First-principles data

r2SCAN gives Ba3NiO4 (space group R-3c, #167) (uniaxial [11-20] strain of +2.4%) a largest atomic spin magnetic moment of 1.376 Bohr magnetons, a strain-induced change in total energy of 3.194 meV per atom and a uniaxial stress (+ tensile, − compressive) of 2.219 GPa.

LDA gives CoC2N2S2 (space group C2/m, #12) a largest atomic spin magnetic moment of 0.923 Bohr magnetons. As measured, it has an ordered moment of 3.02 μB (for Co, at 1.5 K, by neutron diffraction, on a powder).

HSE06+D3 gives CdI2-type VI2 (space group P-3m1, #164) (uniaxial [1-100] strain of +3%) a largest atomic spin magnetic moment of 2.703 Bohr magnetons, a strain-induced change in total energy of 4.692 meV per atom and a uniaxial stress (+ tensile, − compressive) of 1.495 GPa.

PBEsol predicts that Ni2SiO4 (space group Fd-3m) (-0.8% biaxial strain in the (110) plane) has a largest atomic spin magnetic moment of 1.577 Bohr magnetons, a strain-induced change in total energy of 1.286 meV per atom and an average in-plane normal stress (+ tensile, − compressive) of -2.810 GPa. As measured, unstrained Ni2SiO4 (Pnma) has an ordered moment of 2.03 μB (for Ni, 2 K, neutron powder diffraction).